Calculated properties

## chalcopyrite CuBSe2 [No. 122]
HSE06 results
computed least direct gap: 2.39 eV

## CoNiBe2 [No. 225]
r2SCAN results
density: 6.60 g/cm³
energy above competing phases: -4 meV/atom
cohesive energy: 4.60 eV/atom
states at Fermi level: 0.33 per eV per atom

## NaCuSe [No. 129]
PBE results
volume: 19.3 Å³ per atom
experiment: volume = 19.11 Å³/atom (diffraction)

## Si: silicon with 3 Si added, in charge state +2, structure 990ee2
Our DFT code (PBEsol) results
energy from the start: 1.29 eV

## calcite-type scandium orthoborate
r2SCAN results
hole self-trapping energy: 0.73 eV
depth of the self-trapped hole's level: 2.00 eV

## La2Pt2H [Amm2]
r²SCAN+rVV10 results
formation energy: -1.02 eV per atom

## NV⁻ in diamond with cap Ge+Ge at (+1, +1, 0)% strain, 0.57% ¹³C
r²SCAN hyperfine tensors results
nuclear memories per centre: 0.240

## rock salt zirconium monophosphide, (100) slab
r²SCAN+rVV10 results
surface energy: 1.00 J/m²

## AgMg (B2) for Mg richness = 0
Quantum ESPRESSO (PBE, unrelaxed) results
mean surface energy: 0.832 J/m²
share of {100} facets: 6.41 %
share of the leading facets: 93.6 %

## LiIr [No. 187], (0001) slab, a different cut
PBE results
surface energy: 1.68 J/m²

## K2NiP [No. 63], (100) slab
r2SCAN results
surface energy: 0.28 J/m²

## CaZnSe2 [No. 115]
r²SCAN+rVV10 results
formation energy: -1.19 eV per atom

## GdLu2Cd3 [No. 65]
r2SCAN results
density: 9.35 g/cm³
energy above competing phases: 8 meV/atom
cohesive energy: 2.98 eV/atom
states at Fermi level: 0.64 per eV per atom

## CaYCuBr6 [No. 5]
DD-r²SCANH with spin-orbit coupling results
computed band gap: 5.47 eV

## LiBaP [No. 187]
r2SCAN results
volume: 25.4 Å³ per atom

## GaAs:Zn (N_Zn = 10^17.05 cm⁻³, T_growth = 800 °C, anion share = 0.15)
VASP (PBEsol) results
log10 of the holes per cm³: 17.15
log10 of the compensating charge per cm³: 12.13
log10 of the solubility per cm³: 20.26
supersaturation: -1.05 eV